Hf2ZrGeO8 (P-4m2) by MACE-MPA-0 (machine-learned potential) => cell volume per atom 11.2 Å³/atom
Li2Ni3SbO8 (R-3m), +1.5% biaxial strain in the (0001) plane by DFT-PBEsol => cell volume per atom 10.3 Å³/atom
Gd2CoSi3 (P6/mmm) by PBE+U => cell volume per atom 18.9 Å³/atom
Ca3SiSe (P3m1) by MACE-MPA-0 (machine-learned potential) => cell volume per atom 29.1 Å³/atom
rutile SnO2 (P42/mnm), +1% biaxial strain in the (001) plane by PET-MAD-S 1.6 (machine-learned potential) => cell volume per atom 12.2 Å³/atom [measured: unstrained SnO2 (P42/mnm): volume 11.92 Å³/atom (diffraction)]
cubic SrZrO3 (Pm-3m), at 5 GPa by DFT-PBE => cell volume per atom 14.0 Å³/atom [measured: SrZrO3 (Pnma) at ambient pressure: volume 13.79 Å³/atom (diffraction)]
Ba2PbSnO6 (Fm-3m) by DFT-r2SCAN => cell volume per atom 14.9 Å³/atom
LaPd2Al3 (P6/mmm) by DFT-r2SCAN => cell volume per atom 18.6 Å³/atom [measured: volume 18.51 Å³/atom (diffraction)]
YBaCuFeO5 (P4mm) by CHGNet 0.3.0 (machine-learned potential) => cell volume per atom 13.7 Å³/atom
beta-Li3N (P63/mmc) by vdW-DF2 => cell volume per atom 9.2 Å³/atom [measured: Li3N (P6/mmm): volume 11.36 Å³/atom (diffraction)]
B1 NbC by DFT-PBE => cell volume per atom 11.2 Å³/atom [measured: volume 11.16 Å³/atom (diffraction)]
ZnMn2O4 (Imma), under biaxial strain of -1% in the (001) plane by DFT-PBE => cell volume per atom 10.8 Å³/atom [measured: unstrained ZnMn2O4 (I41/amd): volume 10.80 Å³/atom (diffraction)]
hexagonal La2O3 (P-3m1), +2% uniaxial strain along [0001] by SevenNet-l3i5+D3(BJ) (machine-learned potential) => cell volume per atom 16.4 Å³/atom [measured: unstrained La2O3 (Ia-3): volume 18.62 Å³/atom (diffraction)]
Sr2HfTiO6 (I4/m) by SevenNet-l3i5 (machine-learned potential) => cell volume per atom 13.1 Å³/atom
chalcopyrite CdSnAs2 (I-42d) by DFT-PBEsol => cell volume per atom 28.0 Å³/atom
rutile NiF2 (P42/mnm) by DFT-PBEsol => cell volume per atom 10.9 Å³/atom [measured: volume 11.11 Å³/atom (diffraction)]